First-principles data

Crystal & Symmetry & System & experiment & Method & Remark & Result \\
\hline
wolframite-type gallium tantalate & #13 & - & - & r²SCAN+U & - & ΔH$_f$ -2.79 eV/atom \\
hafnium gallium oxide (Hf$_3$GaO) & #63 & wavelength: 555, thickness: 200 & - & GGA-PBEsol & - & smallest principal plasma frequency ħω_p 2.16 eV; median-to-maximum ratio of the plasma frequencies along the three principal axes 0.59; 555 nm reflectivity 49 %; plasmonic FOM (−Re ε/Im ε) at 555 nm 0.00; CIE 1976 lightness (L*) 75.5; a* value -3 \\
tantalum selenide (Ta$_3$Se) & #129 & - & - & r²SCAN & - & r2SCAN resistivity of a square wire of width 8 nm at 300 K 39.1 μΩ-cm \\
titanium tantalum antimonide (TiTaSb) & #139 & - & - & r²SCAN & - & computed band gap 0.00 eV \\
thallium cadmium tin telluride (Tl$_2$CdSnTe$_4$) & #121 & - & - & HSEsol & - & computed band gap 0.68 eV \\
intermetallic MgZr$_3$Pd$_{12}$ & #123 & - & - & r²SCAN & - & theoretical density 10.33 g/cm³; ΔE vs. competing phases -5 meV/atom; energy of cohesion 5.02 eV/atom; N(E$_F$) 0.27 per eV per atom \\
TaCuRb$_2$Te$_4$ & Fddd & - & - & Boltzmann equation in r²SCAN+rVV10 & - & relative coherence contribution to the lattice thermal conductivity at 300 K (BTE, r2SCAN) 21.61 %; r2SCAN Boltzmann-transport lattice thermal conductivity anisotropy (highest/lowest direction) at 300 K 2.84; minimum principal component of κ$_{ph}$(300 K) from the BTE at the r²SCAN level 0.25 W/(m K); mean fractional phonon linewidth at T = 300 K from r²SCAN Boltzmann transport calculations 5.24 %; r2SCAN BTE lattice thermal conductivity at 300 K, averaged over x, y and z 0.47 W/(m K) \\
A-site-ordered perovskite YMn3Al4O12 & - & - & - & PBEsol+DMFT at 600 K with no U on the anions & - & photon energy at α = 5 × 10⁴ cm⁻¹ for an insulator in DMFT 3.5 eV; DMFT absorption coefficient at 633 nm 0.0 per μm; reflectance at a wavelength of 633 nm from dynamical mean-field theory 15 %; computed paramagnetic bandgap E$_g$ in the dynamical mean-field theory optics calculation 2.5 eV; solar-weighted absorptance of the 200-nm-thick insulator film from dynamical mean-field theory 6 % \\
barium metatantalate & #162 & - & - & r²SCAN & - & net magnetization 0.00 μ_B/atom \\
SiSe2 & Fdd2 & - & SiSe2 (Ibam): formation enthalpy = -180 kJ/mol (298 K, thermochemical tables) & HSE06+D3 & - & ΔH$_f$ -0.47 eV/atom \\
sodium strontium arsenide (NaSrAs) & #189 & (0001)-oriented surface & - & r²SCAN & - & surface energy γ 0.82 J m⁻² \\
copper mercury indium sulfide (CuHg$_2$InS$_4$) & #31 & - & - & Boltzmann equation in r²SCAN & without scattering by electrons & r2SCAN Boltzmann-transport lattice thermal conductivity anisotropy (highest/lowest direction) at 300 K 1.77; smallest principal value of the lattice thermal conductivity tensor at 300 K calculated with the r²SCAN functional 0.96 W/(m K); r2SCAN BTE lattice thermal conductivity at 300 K, averaged over x, y and z 1.24 W/(m K) \\
CaCu3Ga2 & Cmmm & - & - & r²SCAN, for the best-conducting or the mean polarisation & above a zero of ε1 at 2.15 eV that is too damped to count & lowest plasmon energy (best-conducting or mean polarization) 13.41 eV \\
orthorhombic zinc germanium nitride & #33 & - & band gap = 3.4 eV (vapor-liquid-solid grown, photoluminescence) & G0W0 with spin-orbit coupling & - & computed band gap 3.45 eV \\
barium lanthanum oxide (Ba$_4$LaO$_5$) & #87 & - & - & Meep, on r²SCAN & - & wire-grid polarizer extinction ratio at 365 nm 0.4 dB; wire-grid transmittance T at λ = 365 nm 95 % \\
hafnium germanate & #88 & - & - & HSE06 & - & computed band gap 6.21 eV \\